PET-OMAD-S (machine-learned potential) run on InGa2N3 (Cmc21, #36), -0.5% uniaxial strain along [100] finished: E_strain = 0.224 meV per atom, uniaxial stress σ (positive in tension) = -1.136 GPa
MS2 run on HFeO2 (P-1, #2), at 6 GPa finished: largest single-site spin moment (m_max) = 3.918 μB; vs experimental value: HFeO2 (Pnma) at ambient pressure: ordered moment 3.8 μB (powder, for Fe, quoted from Bocquet and Kennedy)
GGA-PBE run on HInO2 (Pmn21, #31), -2.4% biaxial strain in the (001) plane finished: static εr = 12
GGA-PBE run on YRe2SiC (Cmcm, #63), at 2 GPa finished: distance from yttrium to the furthest atom in its first coordination sphere = 2.714 Å, ΔV/V0 = -0.944 %
GW (G0W0 from PBE) run on Ba2LaTaO6 (R-3) finished: computed minimum direct band gap = 5.233 eV
GGA-PBEsol run on Hf2ZrGeO8 (Amm2, #38) finished: computed bandgap energy = 2.6 eV
LDA run on VPt2Se6 (P-3m1, #164) finished: density of states within about 0.2 eV of the Fermi energy = 0.399 states/eV per atom, spin polarisation in the vicinity of the Fermi level = 68.61 %, largest single-site spin moment (m_max) = 1.323 μB
GGA-PBE run on ordered Sc0.5In0.5N (R-3m, #166) (remark: without LO-TO splitting) finished: top zone-centre optical mode = 559 cm-1
GGA-PBE run on hcp elemental tin (P63/mmc, #194) finished: length of lattice vector a = 3.359 Å, cell parameter along the c axis = 5.672 Å, theoretical density = 7.115 g/cc, average nearest-neighbor distance = 3.359 Å, shortest center-to-vertex distance in the Sn coordination polyhedron = 3.359 Å, distance from tin to the furthest atom in its first coordination sphere = 3.436 Å; vs experimental value: Sn (white (β), I41/amd): density 7.28 g/cm³ (298 K)
GGA-PBEsol run on CoAgCu2 (C2/m, #12) finished: net magnetic moment μ = 0.4 Bohr magnetons per atom
GGA-PBE run on ZrSn3S8, two-dimensional (2D) nanosheet, -1.2% biaxial strain in its plane finished: conduction band minimum below the vacuum level = 6.0 eV
PET-OMat-S (machine-learned potential) run on NaSbTe2 (R-3m, #166) finished: formation enthalpy = -0.5 eV per atom
GGA-PBEsol run on rhombohedral silver bismuth diselenide, -2.4% biaxial strain in the (11-20) plane finished: cell volume per atom = 24 Å^3/atom; vs experimental value: unstrained AgBiSe2 (R-3m): volume 24.77 Å³/atom (diffraction)
HSEsol run on CuGaO2 (copper(I) gallium oxide) (P3m1, #156) finished: net magnetic moment μ = 0.0 Bohr magnetons per atom
GGA-PBEsol run on Bi2SeTe2, two-dimensional (2D) nanosheet finished: computed minimum direct band gap = 1.172 eV
r²SCAN run on CsCl-type LiHg finished: density of states within about 0.2 eV of the Fermi energy = 0.289 states/eV per atom, average band velocity magnitude at EF = 12.47 10⁵ m/s